Computed values

## tetragonal AlBS4Zn (I-4)
SevenNet-0 (machine-learned potential) results
ΔH_f: -0.74 eV/atom

## orthorhombic MoTa4W (Cmmm)
PET-OMat-S (machine-learned potential) results
bulk modulus K: 209 GPa

## trigonal Li4SSe3 (P3m1), +3.6% shear strain between [0001] and [11-20]
HSE06 results
remark: doubtful: two programs disagree under PBEsol
d_min(Li–first shell): 2.496 Å
maximum first-shell Li–neighbour separation r_max: 2.883 Å

## AlB4N4P (R3m)
HSE06 results
softest optical mode frequency at q = 0 (negative if unstable): 170.6 1/cm

## orthorhombic MgO3Zn2 (Imm2)
r2SCAN results
average volume per atom: 11.8 Å^3/atom

## Be4HgS5 (R3m)
PBEsol results
remark: doubtful
static ε_r: 10.6

## trigonal S2Se5Sn4Te (P3m1)
HSE06 results
density of states within about 0.4 eV of the Fermi energy: 0.119 states/eV per atom

## monoclinic AlGaIn2P4 (Cm)
r2SCAN+D3(BJ) results
remark: doubtful: it includes the strain energy of another functional's geometry
ΔH_f: -0.45 eV/atom

## tetragonal EuIO4Y2 (P4/mmm)
MACE-MPA-0 (machine-learned potential) results
softest optical mode frequency at q = 0 (negative if unstable): -29.21 1/cm

## stannite CdCu2SiTe4 (I-42m)
r2SCAN results
c33: 70.66 GPa
c44: 33.10 GPa
polycrystalline Poisson's ratio ν (Hill average): 0.327
longitudinal wave velocity of the polycrystalline aggregate: 4.024 km/s
aggregate shear-wave velocity V_S: 2.042 km/s
elastic Debye temperature θ_D: 224.4 K

## tetragonal Be3O4Zn (I-42m)
DD-RSH-CAM results
calculated E_g (direct): 8.234 eV

## Ti4Fe (I4/m), at 6 GPa
LDA+SOC results
density of states within about 0.2 eV of the Fermi energy: 1.249 states/eV per atom

## orthorhombic AlAuSr2 (Amm2)
r2SCAN results
average volume per atom: 31.8 Å^3/atom

## KNbS2 (P-6m2)
r2SCAN results
calculated bandgap energy: 0.97 eV

## monoclinic MoO3 (Cc)
r2SCAN results
calculated E_g (direct): 2.636 eV
experiment: MoO3 (orthorhombic alpha-MoO3, Pnma): smallest direct gap 3.2 eV (nanostructure, diffuse reflectance spectroscopy)

## monoclinic GeO8Sc4 (C2/m)
PBEsol results
bulk modulus K: 132 GPa

## monoclinic CdSTe5Zn5 (Cm)
HSE06 results
average distance d_avg from Te to the 4 nearest atoms: 2.686 Å

## Sn2Ge9C (P3m1)
r2SCAN results
density of states within about 0.4 eV of the Fermi energy: 0.115 states/eV per atom

## rhombohedral CsGeH3 (R3m)
GW (G0W0@r2SCAN) results
calculated bandgap energy: 3.21 eV

## tetragonal FLuSe (P4/nmm)
r2SCAN results
softest optical mode frequency at q = 0 (negative if unstable): 74.02 1/cm
average electronic part of the relative permittivity: 6.224
orientationally averaged refractive index in the long-wavelength limit: 2.495

## tetragonal AuI4Li2Na (I-42m), on the lattice of NaLi2AgI4
PBEsol results
remark: without LO-TO splitting
ω_max(Γ): 282 1/cm

## Ca3AlO (Pm-3m)
SOGGA results
density of states within about 0.2 eV of the Fermi energy: 0.701 states/eV per atom

## trigonal CdMgSSe (P3m1), at 2 GPa
r2SCAN results
softest optical mode frequency at q = 0 (negative if unstable): 53.98 1/cm
Tr(κ_L)/3 at 300 K: 8.627 W/(m K)
lattice contribution to the thermal conductivity normal to the c axis at 300 K: 9.697 W/(m K)
lattice thermal conductivity in the c direction at 300 K: 6.488 W/(m K)
Tr(κ_L)/3 at 300 K with zero isotopic mass variance: 8.903 W/(m K)

## monoclinic Cu2HgSSeSiTe2 (Cm)
PBEsol results
remark: without LO-TO splitting
ω_max(Γ): 440 1/cm

## trigonal CdLiNaO2 (P3m1), +3% biaxial strain in the (11-20) plane, other dimensions held
PBEsol results
softest optical mode frequency at q = 0 (negative if unstable): 109.8 1/cm

## tetragonal GeP4SiZn2 (I-4)
SevenNet-l3i5 (machine-learned potential) results
average volume per atom: 20.0 Å^3/atom

## tetragonal CaO2Sr (P4/mmm), 3 + 3 superlattice
revTPSS results
ΔH_f: -2.86 eV/atom

## orthorhombic Mg2OS (Cmmm), +5.4% shear strain between [010] and [100]
LDA results
static ε_r: 6.8

## trigonal F6NaRbZr (P312)
PBEsol results
bulk modulus K: 20 GPa

## trigonal Al2Ga2PSb3 (P3m1)
PET-MAD-S 1.6 (machine-learned potential) results
bulk modulus K: 57 GPa

## β-oxalic acid (C2H2O4), at 2 GPa
GW (G0W0@HSE06) results
calculated E_g (direct): 7.388 eV

## rhombohedral GaLaPd2 (R-3m)
AM05 results
density of states within about 0.2 eV of the Fermi energy: 0.546 states/eV per atom
mean carrier speed at the Fermi energy: 5.380 10⁵ m/s